Simulation summary

Crystal & Space group & Case & Functional & Result & experimental value \\
\hline
hexagonal I4 Pt1 Sr3 & P63/m, no. 176 & - & HSE06 & calculated energy gap 0.3 eV & - \\
rhombohedral Al1 C4 Mo4 V1 & R3m, no. 160 & no spin & r2SCAN & compression modulus 276 GPa & - \\
tetragonal Co1 Ge2 Mn1 Sr1 & P4/nmm, no. 129 & - & r2SCAN & crystal density 6.09 g cm⁻³; formation energy with respect to competing phases 49 meV atom⁻¹; cohesive energy per atom 3.92 eV atom⁻¹; N(EF) 0.35 per eV per atom & - \\
monoclinic Cs2 Sn4 Sr1 & P21/m, no. 11 & temperature: 300, doping: 20 & r²SCAN with spin-orbit coupling & conductivity effective mass at an electron concentration of 10²⁰ cm⁻³ and 300 K 0.88 m_0; maximum n-type power factor at 300 K (τ = 10 fs) 18.0 μW/(cm K²); best-axis power factor S²σ at optimal electron doping at 300 K for a relaxation time of 10 fs 37.7 μW/(cm K²); transport effective mass of holes for p = 10²⁰ cm⁻³ at 300 K 0.55 m_0; (S²σ)_max for hole doping (CRTA, τ = 10 fs, T = 300 K) 11.7 μW/(cm K²); best-axis power factor S²σ at optimal hole doping at 300 K for a relaxation time of 10 fs 29.2 μW/(cm K²) & - \\
orthorhombic perovskite GdCoO3 & - & - & r2SCAN & calculated Eg^dir 1.02 eV & - \\
rhombohedral Ag1 Ho1 Se2 & R-3m, no. 166 & - & r2SCAN & V/N 30 Å3/atom & - \\
monoclinic Cs1 P1 S4 Sr1 & P21, no. 4 & - & PBE & crystal density 2.97 g cm⁻³; cohesive energy per atom 3.79 eV atom⁻¹ & - \\
tetragonal Rh1 Te1 U1 & I4/mmm, no. 139 & - & PBE & ΔHf -0.5 eV atom⁻¹ & - \\
trigonal Cs2 Cu7 K3 P4 & P-3m1, no. 164 & - & r2SCAN & V/N 25 Å3/atom & - \\
hexagonal Be5 Ca4 Cu3 & P-6m2, no. 187 & - & r2SCAN & V/N 16 Å3/atom & - \\
hexagonal B1 Fe3 O6 & P63/m, no. 176 & - & HSE06 & V/N 10 Å3/atom & B1 Fe3 O6 (Pnma): volume = 9.57 Å³/atom (diffraction) \\
monoclinic As1 Te1 & P21/m, no. 11 & - & vdW-DF-cx & ΔHf 0.0 eV atom⁻¹ & - \\
LuAgSe2 & P3m1 & - & r2SCAN & ΔHf -1.3 eV atom⁻¹ & - \\
rhombohedral Cs1 Cu1 F6 & R-3m, no. 166 & - & HSE06 & calculated Eg^dir 2.95 eV; crystal density 3.43 g cm⁻³ & - \\
IrTe2Br & Cmcm & - & optB86b-vdW & ΔHf -0.2 eV atom⁻¹ & - \\
tetragonal Ag1 La1 O1 S1 & P4/nmm, no. 129 & - & r²SCANh & total magnetic moment per atom 0.0 μ_B/atom & - \\